DFT results

Calculations on a ZrNb3C4(11-20) slab (R-3m, no. 166) (6.4 Å film) with GGA-PBE yield a computed E_g of 0.0 eV.
Calculations on a 2D sheet of α-GeS (1 layer) with HSE06@PBE yield a computed E_g of 2.2 eV. Experimentally, GeS (Pnma) has a band gap of 1.6 eV (nanostructure, 60 layers, absorption edge).
With r²SCAN, we obtain for the (11-20) surface of KLuS2 (R-3m) (6.0 Å film) a computed E_g of 2.3 eV. Experiment gives KLuS2 (R-3m) an optical gap of 4.03 eV (at room temperature, by photoluminescence excitation, on Eu-doped single-crystalline platelets).
With HSE, we obtain for HgZnSe2O8 (Pm, no. 6) a computed E_g of 3.2 eV.